Calculated properties

In the lab, unstrained VRu (Pm-3m) shows a volume of 13.50 Å³/atom (diffraction). At the r2SCAN level, B2 VRu [Pm-3m] (-2% biaxial strain in the (111) plane) shows a mean atomic volume of 13.1 Å³ per atom.